Simulation summary

[PBEsol] Nb2Ni (Fmmm), Fmmm order: mean density of states in a window of roughly ±0.4 eV centred on EF = 0.852 states/eV per atom
[rMS-RPBEl] PtNiGe4 (P2_12_12): mean density of states in a window of roughly ±0.4 eV centred on EF = 0.368 states/eV per atom
[HLE17] Zn3Pt12Cr (P4/mmm), -1.5% biaxial strain in the (001) plane: mean density of states in a window of roughly ±0.4 eV centred on EF = 0.849 states/eV per atom, spin polarization near EF = 10.45 %, maximum local spin moment = 3.831 μB
[r²SCAN] Ga4InHgSe8 (P-42m), +1% biaxial strain in the (001) plane: mean density of states in a window of roughly ±0.4 eV centred on EF = 0.256 states/eV per atom, E_strain = 0.802 meV per atom, ⟨σ∥⟩ (tension positive) = 0.494 GPa
[r2SCAN+SOC] Al3VC2P2 (P-3m1), on the lattice of Ti3VC2P2: mean density of states in a window of roughly ±0.4 eV centred on EF = 0.331 states/eV per atom
[HSE06] Zr2NbTaSe6Te2 (P3m1), on the lattice of TaNbPt2Se6Te2: mean density of states in a window of roughly ±0.4 eV centred on EF = 0.349 states/eV per atom
[LDA] Ni3Fe8Mn (Pmmm), on the lattice of MnFe8Pd3: mean density of states in a window of roughly ±0.4 eV centred on EF = 1.190 states/eV per atom, spin polarization near EF = -39.47 %, maximum local spin moment = 3.078 μB
[PBEsol] Al2TaTi3C2 (P-3m1): mean density of states in a window of roughly ±0.4 eV centred on EF = 0.350 states/eV per atom
[r²SCAN] Sc3SiN2 (P6_3/mmc), at 6 GPa: mean density of states in a window of roughly ±0.4 eV centred on EF = 0.189 states/eV per atom
[PBEsol] Ag8V (I4/mmm), no spin: mean density of states in a window of roughly ±0.4 eV centred on EF = 0.943 states/eV per atom, energy relative to the ferromagnetically initialized configuration = 560.9 meV per V atom
[PBEsol] Al8PtCoMo2 (R3), -3% biaxial strain in the (10-10) plane: mean density of states in a window of roughly ±0.4 eV centred on EF = 0.379 states/eV per atom, E_strain = 24.83 meV per atom, ⟨σ∥⟩ (tension positive) = -9.180 GPa
[PBEsol] AlNb2TiC2 (P6_3/mmc): mean density of states in a window of roughly ±0.4 eV centred on EF = 0.302 states/eV per atom
[PBEsol] Fe5Ge7 (I4mm): mean density of states in a window of roughly ±0.4 eV centred on EF = 0.778 states/eV per atom, spin polarization near EF = -38.86 %, maximum local spin moment = 1.239 μB
[PBEsol] IrCoTa2Ge2 (Pmc2_1), -1.2% biaxial strain in the (100) plane (remark: doubtful: the average over energy may be far from the value at the Fermi level itself, and can even change the other way): mean density of states in a window of roughly ±0.4 eV centred on EF = 0.465 states/eV per atom
[PBEsol] Ni3Pt2Co3Fe8 (Amm2), +1.6% biaxial strain in the (100) plane: mean density of states in a window of roughly ±0.4 eV centred on EF = 1.018 states/eV per atom, spin polarization near EF = -40.35 %, maximum local spin moment = 2.702 μB, E_strain = 6.483 meV per atom, ⟨σ∥⟩ (tension positive) = 5.502 GPa
[r²SCAN] GaU (Cmmm), started as Cmcm (remark: doubtful): mean density of states in a window of roughly ±0.4 eV centred on EF = 1.241 states/eV per atom, maximum local spin moment = 2.459 μB, energy relative to the Cmmm phase = 1.39 meV per atom
[PBEsol] ZnPt3Sb2 (Cmcm): mean density of states in a window of roughly ±0.4 eV centred on EF = 0.396 states/eV per atom
[r²SCAN] Al2Mn3B2 (Cmmm), no spin: mean density of states in a window of roughly ±0.4 eV centred on EF = 0.795 states/eV per atom, energy difference ΔE with respect to the ferromagnetically initialised state = 258.6 meV per Mn atom
[SG4] Ga8Ni3CoBa4 (Cm): mean density of states in a window of roughly ±0.4 eV centred on EF = 0.649 states/eV per atom
[LDA] Hf4NbS8Te2 (P3m1): mean density of states in a window of roughly ±0.4 eV centred on EF = 0.296 states/eV per atom
[HSE06] La5Sn2O12 (C2/m): mean density of states in a window of roughly ±0.4 eV centred on EF = 0.705 states/eV per atom
[HISS] NpB2C (R-3m): mean density of states in a window of roughly ±0.4 eV centred on EF = 0.174 states/eV per atom, spin polarization near EF = 34.32 %, maximum local spin moment = 3.230 μB; vs experimental value: ordered moment 0.3 μB (for Np, 4 K, 237Np Mössbauer spectroscopy)
[r²SCAN] Ti6CuCo5 (Cmmm), +1% biaxial strain in the (100) plane: mean density of states in a window of roughly ±0.4 eV centred on EF = 0.695 states/eV per atom, spin polarization near EF = 44.12 %, maximum local spin moment = 1.459 μB
[TASK] Ga2AlIn3N3Sb3 (P31m): mean density of states in a window of roughly ±0.4 eV centred on EF = 0.144 states/eV per atom
[LDA] Co8WNbTa2 (P-4m2): mean density of states in a window of roughly ±0.4 eV centred on EF = 1.526 states/eV per atom
[PBEsol] CuIn6Sb2 (P-62m), P-62m order with 50% unlike pairs: mean density of states in a window of roughly ±0.4 eV centred on EF = 0.435 states/eV per atom
[LDA] Ni7PdPtMn3 (Pmmm), at 1.5 GPa: mean density of states in a window of roughly ±0.4 eV centred on EF = 1.217 states/eV per atom, spin polarization near EF = 22.63 %, maximum local spin moment = 3.065 μB
[SCAN] Ta2Nb2SiP7 (P1): mean density of states in a window of roughly ±0.4 eV centred on EF = 0.308 states/eV per atom
[MS0] silver bismuth telluride (P4/mmm): mean density of states in a window of roughly ±0.4 eV centred on EF = 0.462 states/eV per atom, energy relative to the R-3m phase = 97.34 meV per atom
[vdW-DF2] In7N2P2Sb3 (R3m): mean density of states in a window of roughly ±0.4 eV centred on EF = 0.147 states/eV per atom
[HSE06] URh2Si2 (Fmmm), +1.5% biaxial strain in the (110) plane: mean density of states in a window of roughly ±0.4 eV centred on EF = 0.337 states/eV per atom, maximum local spin moment = 2.107 μB; vs experimental value: unstrained URh2Si2 (I4/mmm): ordered moment 1.96 μB (powder, for U, 4.2 K, neutron diffraction)
[MGGAC] Sn2V2S3Se5 (P3m1), spins alternating (10-10) planes: mean density of states in a window of roughly ±0.4 eV centred on EF = 0.406 states/eV per atom, maximum local spin moment = 1.441 μB